[GGA-PBEsol] LiPbBr3 in Pm-3m, No. 221: density = 3.787 g/cm^3, average nearest-neighbor distance ⟨dNN⟩ = 3.161 angstrom, length of lattice vector a = 5.839 angstrom, average Li-site bond length (12 nearest neighbors) = 4.128 angstrom
[MACE-MPA-0 (machine-learned potential)] Nb6GaPb in Pm-3, No. 200: bulk elastic modulus = 129 GPa
[r²SCAN] La3Co5GeO14 in P1, No. 1: net magnetic moment μ = 0.2 μ_B/atom
[r2SCAN+rVV10] La4PdNiO8 in C2/m, at 3 GPa (remark: not the ground state): net magnetic moment μ = 0.1 μ_B/atom
[r²SCAN] Al8N5P3 in P3m1, No. 156: V/N = 14 Å^3/atom
[GGA-PBEsol] MgSnCSe in R3m, No. 160, -2.4% uniaxial strain along [11-20]: length of lattice vector a = 3.855 angstrom, length of lattice vector c = 20.30 angstrom, density = 4.544 g/cm^3, average nearest-neighbor distance ⟨dNN⟩ = 2.241 angstrom, distance from tin to the closest atom in its first coordination shell = 2.016 angstrom, maximum first-shell Sn–neighbour separation r_max = 2.016 angstrom
[optB88-vdW] In4AlN5 in R-3m, No. 166 (remark: doubtful): harmonic mean of the directional hole effective masses = 0.661 m_e
[PBE0] In3PAs2 in Imm2 (remark: doubtful: it includes the strain energy of another functional's geometry): energy relative to the C2 ordering with 50% unlike pairs = 0.074 meV per atom
[GGA-PBE] TiV2WN4 in Pmm2, No. 25, +0.8% biaxial strain in the (001) plane: D(E) averaged from about 0.2 eV below to about 0.2 eV above EF = 0.140 states/eV per atom, strain energy Es = 2.724 meV per atom, average in-plane stress (σxx + σyy)/2 (tensile > 0) = 5.980 GPa
[GGA-PBEsol] Ta2NbN3 in P-6, No. 174, +1% biaxial strain in the (10-10) plane, other dimensions held (remark: doubtful): D(E) averaged from about 0.2 eV below to about 0.2 eV above EF = 0.110 states/eV per atom
[HSE] bracewellite (HCrO2): theoretical E_gap = 4.0 eV [experimental value: HCrO2 (phase not stated): optical gap = 3.0 eV (n-type inner layer of passive film on Cr, pH 8.5 buffer, photocurrent spectroscopy)]
[AM05] AgAu in R-3m, No. 166: V/N = 17 Å^3/atom
[PW91] Co3O4 in Fd-3m, +0.8% biaxial strain in the (111) plane: highest spin moment of any atom = 2.258 μB [experimental value: Co3O4 (spinel, Fd-3m): ordered moment = 3.26 μB (for Co, 4.2 K, Co2+ on tetrahedral A sites)]
[PET-OMat-S (machine-learned potential)] h-scandium nitride: V/N = 14 Å^3/atom [experimental value: ScN (Fm-3m): volume = 11.39 Å³/atom (diffraction)]
[LDA] ZrN (zirconium nitride) in P6_3/mmc, No. 194, -1.5% biaxial strain in the (11-20) plane: V/N = 11 Å^3/atom [experimental value: unstrained ZrN (Fm-3m): volume = 11.99 Å³/atom (diffraction)]
[MACE-MPA-0 (machine-learned potential)] alpha-manganese telluride in P6_3/mmc, No. 194, +1% uniaxial strain along [1-100]: strain energy Es = 0.331 meV per atom, tension-positive uniaxial stress = 0.443 GPa
[GGA-PBE] GaAlAsSb in R3m, No. 160, +1% biaxial strain in the (0001) plane: length of lattice vector a = 4.265 angstrom, length of lattice vector c = 20.66 angstrom, density = 4.490 g/cm^3, average nearest-neighbor distance ⟨dNN⟩ = 2.557 angstrom, distance from antimony to the closest atom in its first coordination shell = 2.642 angstrom, maximum first-shell Sb–neighbour separation r_max = 2.691 angstrom
[GGA-PBEsol] Mo2Re in Fmmm, +2% biaxial strain in the (001) plane: maximum first-shell Mo–neighbour separation r_max = 2.748 angstrom, strain perpendicular to the (001) plane = -1.849 %
[revPBE] Sn2SbVO6 in Pmm2: D(E) averaged from about 0.2 eV below to about 0.2 eV above EF = 0.228 states/eV per atom, spin polarisation in the vicinity of the Fermi level = 55.71 %, highest spin moment of any atom = 0.774 μB
[LDA] TiNbN2 in C2/m, No. 12, +1.6% uniaxial strain along [100]: D(E) averaged from about 0.4 eV below to about 0.4 eV above EF = 0.424 states/eV per atom, strain energy Es = 3.090 meV per atom, tension-positive uniaxial stress = 6.489 GPa
[PBE+D3] Cu3Ag3Sn2 in Pm, No. 6 (remark: doubtful: it includes the strain energy of another functional's geometry): enthalpy of formation = 0.1 eV atom⁻¹
[GGA-PBEsol] GaAl in R-3m, -1% biaxial strain in the (0001) plane (remark: doubtful: the k-mesh, or the interpolation on it, may be too coarse): length of lattice vector c = 13.84 angstrom, density = 4.752 g/cm^3, average nearest-neighbor distance ⟨dNN⟩ = 2.853 angstrom, distance from aluminum to the closest atom in its first coordination shell = 2.853 angstrom, maximum first-shell Al–neighbour separation r_max = 2.908 angstrom, strain perpendicular to the (0001) plane = 1.728 %
[LDA] CoAl2 in P-3m1, No. 164, at 8 GPa: V/N = 12 Å^3/atom
[MACE-MPA-0 (machine-learned potential)] AgCuAsS3 in Cc, No. 9: bulk elastic modulus = 45 GPa